We ran DFT-HSE06 on In2BiS (P4/mmm) and found that its lowest optical phonon at the zone centre (negative if imaginary) is -98.87 cm⁻¹.
When Ca2Sc3Se6 (C2/m) (on the lattice of Ca2Sc3S6) is calculated with DFT-r2SCAN, the density of states within about 0.4 eV of the Fermi level is 0.267 states/eV per atom, the shear modulus (Hill average) is 50.49 GPa, the Young's modulus (Hill average) is 128.0 GPa, the Poisson's ratio (Hill average) is 0.267, the longitudinal speed of sound in a polycrystal is 5.727 km/s and the transverse speed of sound in a polycrystal is 3.227 km/s.
We ran r2SCAN+D3(BJ) on C10H8P3O6V (C2, monoclinic) and found that its mean distance from the P site to its first shell of neighbours is 1.702 Å.
We ran DFT-HSE06 on MnMoAs2 (Pmn21, orthorhombic) (↑↓↑↓ spin order) and found that its largest spin moment on one atom is 3.654 μB.
We ran DFT-PBEsol on Au2InSn (Pmmn) (started as P21/m) and found that its density of states within about 0.2 eV of the Fermi level is 0.324 states/eV per atom and its energy relative to the Pmmn structure is 0.00 meV/atom.
We ran DFT (LDA) on Si6CSn4Ge (P1, triclinic) (-1.5% (010) biaxial strain, out-of-plane dimension fixed) and found that its density of states within about 0.4 eV of the Fermi level is 0.083 states/eV per atom, its energy relative to the unstrained cell is 6.243 meV/atom and its mean in-plane stress, positive in tension is -3.203 GPa.
When TiMnFe4 (F-43m, cubic) is calculated with AM05, the net magnetic moment is 1.6 μB per atom.
We ran DFT-r2SCAN on CaCuSb (P63/mmc, hexagonal) and found that its density of states within about 0.2 eV of the Fermi level is 0.121 states/eV per atom.
We ran DFT-PBEsol on NbPtIn (P-62m, hexagonal) and found that its volume is 17 Å³ per atom.
We ran DFT-PBEsol on Sn6CO2 (P-31m) and found that its formation energy is 0.1 eV per atom.
When Sr4TeSe3 (I4/mmm) is calculated with MS0 (remark: doubtful: it includes the strain energy of another functional's geometry), the energy relative to the P4/mmm order is 2.409 meV/atom.
We ran HISS on C6H4N2O4 (P21/c, monoclinic) (under an applied pressure of 4.5 GPa) (remark: doubtful) and found that its hole mass (harmonic mean over directions) is 2.031 m_e.
When C8H14O4 (P1, triclinic) (under an applied pressure of 2 GPa) is calculated with rVV10 (remark: doubtful), the mean electron effective mass is 7.22 electron masses.
We ran DFT-r2SCAN on Tl3AsO4 (thallium(I) arsenate) (P-43n, cubic) and found that its calculated band gap is 1.8 eV.
When fluorite calcium fluoride ((110)-plane biaxial strain: +3%) is calculated with DFT-PBEsol, the mean electron effective mass is 0.55 electron masses.
When MgHgSe2 (Cm) is calculated with HSEsol, the calculated band gap is 1.0 eV.
When MnFe3Ge4 (R3, rhombohedral) is calculated with PET-OMat-S (machine-learned potential) (remark: without LO-TO splitting), the highest zone-center phonon frequency is 302 cm⁻¹.
We ran DFT-r2SCAN on Y5LiIn4 (P4/mmm, tetragonal) (under an applied pressure of 4 GPa) and found that its density of states within about 0.2 eV of the Fermi level is 0.585 states/eV per atom.
When La4CuAg2In (R-3m, rhombohedral) is calculated with DFT-r2SCAN, the volume is 28 Å³ per atom.
When TeBr3 (Cm, monoclinic) is calculated with HSE06+D3, the lattice constant a is 7.008 Å, the lattice constant b is 12.07 Å, the lattice constant c is 7.386 Å, the density is 4.136 g/cm³, the mean distance to the nearest neighbour is 2.616 Å and the β of the conventional cell is 109.2 °.
When TaRhAu (I4mm, tetragonal) ((001)-plane biaxial strain: -3.6%) is calculated with TPSS, the reflectance at 589 nm is 45.91 %, the refractive index at 589 nm is 4.628, the extinction coefficient at 589 nm is 1.597, the refractive index at 193 nm is 1.730 and the extinction coefficient at 193 nm is 2.373.
We ran DFT-PBEsol on scheelite-type strontium molybdate (under an applied pressure of 8 GPa) and found that its volume is 13 Å³ per atom. Measurements on SrMoO4 (I41/a) at ambient pressure find a volume of 14.59 Å³/atom (diffraction).
We ran N12 on Zr2MoAg (P4/mmm) and found that its lowest optical phonon at the zone centre (negative if imaginary) is 83.65 cm⁻¹.
We ran DFT-r2SCAN on Hf2MnCo3 (R-3m, rhombohedral) (remark: doubtful) and found that its elastic constant C44 is 66.37 GPa, its orbital moment of the most magnetic element is 0.003 μB, its Poisson's ratio (Hill average) is 0.292, its longitudinal speed of sound in a polycrystal is 4.782 km/s, its transverse speed of sound in a polycrystal is 2.591 km/s and its elastic Debye temperature is 356.7 K.
When HfZrZn2Ga4 (I4/mmm, tetragonal) is calculated with DFT-r2SCAN, the density of states within about 0.2 eV of the Fermi level is 0.240 states/eV per atom.
When HfNbGe2 (P-6m2, hexagonal) (under an applied pressure of 5 GPa) is calculated with v2-sregTM, the reflectance at 589 nm is 43.38 %, the refractive index at 589 nm is 3.276, the extinction coefficient at 589 nm is 2.205, the refractive index at 193 nm is 1.762 and the extinction coefficient at 193 nm is 1.973.
We ran AK13 on Rb2PbTe2 (Ibam, orthorhombic) and found that its calculated smallest direct gap is 2.486 eV.
We ran BEEF-vdW on Hg2Cd2S3Se (P4/mmm) and found that its density of states within about 0.2 eV of the Fermi level is 0.260 states/eV per atom.
When C2I4O2Pt2 (C2/c, monoclinic) ((001)-plane biaxial strain: -0.75%) is calculated with HSE06+D3(BJ) (remark: doubtful), the mean electron effective mass is 1.65 electron masses.
We ran MACE-MPA-0 (machine-learned potential) on LaIrCoSi2 (I-4m2, tetragonal) and found that its shear modulus (Hill average) is 71.57 GPa, its Young's modulus (Hill average) is 180.9 GPa, its elastic constant C11 is 218.9 GPa, its elastic constant C12 is 80.38 GPa, its elastic constant C13 is 90.66 GPa and its elastic constant C33 is 188.9 GPa.
When MgSn4Te5 (I4/m) is calculated with SOGGA, the formation energy is -0.4 eV per atom.
We ran DD-r2SCANH on LiHfRhGe (F-43m) and found that its calculated band gap is 2.1 eV.